First-principles data

We ran GGA-PBEsol on USSe (space group No. 62) and found that its magnetization M is 0.66 μB per atom. In the lab, it shows a net moment of 0.363 μB/atom (at 2 K, by SQUID magnetometry, on a single crystal).
When Fe2Pd8Au (space group C2/m) is calculated with GGA-PBEsol, the magnetization M is 0.80 μB per atom.
We ran GGA-PBEsol on Mn<sub>2</sub>BaPAs (space group No. 107) and found that its magnetization M is 0.59 μB per atom.
When the (10-11) surface of Co<sub>2</sub>CdF<sub>6</sub> (space group No. 162) (13.2 Å film) is calculated with HSE, the magnetization M is 0.67 μB per atom.
When the (100) surface of CrRbCl<sub>3</sub> (space group No. 15) (12.0 Å film) is calculated with HSE (remark: not the ground state), the magnetization M is 0.80 μB per atom.
When the (11-20) surface of Er<sub>2</sub>O<sub>2</sub>Se (space group No. 164) (3.7 Å film) is calculated with GGA-PBEsol, the magnetization M is 1.20 μB per atom.
When the (100) surface of FeCuCa<sub>2</sub>O<sub>3</sub>Se (space group No. 129) (7.6 Å film) is calculated with GGA-PBEsol, the magnetization M is 0.53 μB per atom.
We ran HSE on the (11-20) surface of RhRb<sub>2</sub>F<sub>6</sub> (space group No. 164) (5.9 Å film) and found that its magnetization M is 0.11 μB per atom.
When HfMnIr2 (space group Fm-3m) is calculated with GGA-PBEsol, the magnetization M is 1.22 μB per atom.
We ran GGA-PBEsol on a (0001) film of Fe7Ni2 (about 7 Å thick ({111} on the underlying cubic axes), with Co for the outermost Fe) and found that its magnetization M is 2.04 μB per atom.
We ran r²SCAN on a (110) film of CrRh4 (about 13 Å thick ({210} on the underlying cubic axes)) (remark: doubtful) and found that its magnetization M is 0.21 μB per atom.
We ran r²SCAN on the (001) surface of Ag<sub>6</sub>Au<sub>2</sub>Mn (space group No. 12) (18.1 Å film) and found that its magnetization M is 0.51 μB per atom.
When the (110) surface of Sc2CrF8 (space group C2/m) (10.2 Å film) is calculated with HISS, the magnetization M is 0.36 μB per atom.
We ran HSE on the (100) surface of MnFe2Pt (space group I4/mmm) (3.6 Å film) (remark: not the ground state) and found that its magnetization M is 2.87 μB per atom.
When the (110) surface of Fe3CoNi (space group P4mm) (3.5 Å film) is calculated with GGA-PBEsol, the magnetization M is 2.23 μB per atom.
We ran r²SCAN on the (100) surface of ZnEuSbF (space group No. 129) (8.5 Å film) and found that its magnetization M is 1.75 μB per atom.
We ran HSEsol on CuAsF5 (space group C2/c) (remark: not the ground state) and found that its magnetization M is 0.14 μB per atom.
When the (0001) surface of CoMgO<sub>3</sub> (space group No. 148) (9.0 Å film) is calculated with GGA-PBEsol, the magnetization M is 0.20 μB per atom.
We ran GGA-PBEsol on a (010) slab of GdSi (about 8 Å thick, with La for the outermost Gd) and found that its magnetization M is 1.84 μB per atom.
We ran HSE on MoZr<sub>2</sub>O<sub>6</sub> (space group No. 12) and found that its magnetization M is 0.22 μB per atom.
We ran MS0 on Ni<sub>2</sub>FeB<sub>2</sub> (space group No. 12) and found that its magnetization M is 0.42 μB per atom.
We ran HSEsol on GaPt<sub>3</sub>Fe (space group No. 15) and found that its magnetization M is 0.84 μB per atom.
We ran GGA-PBEsol on a (110) slab of ZnCoIr<sub>2</sub> (about 8 Å thick, with Ru for the outermost Co) and found that its magnetization M is 0.21 μB per atom.
We ran r²SCAN on Ru<sub>3</sub>Cu<sub>2</sub>O<sub>8</sub> (space group No. 12) and found that its magnetization M is 0.15 μB per atom.